How well do first-principles methods describe NaNd2RuO6 (P21/c)?

### Volume
| source | value | notes |
|---|---|---|
| experiment | 12.79 Å³/atom | diffraction |
| r²SCAN | 12.89 Å³/atom | calculated |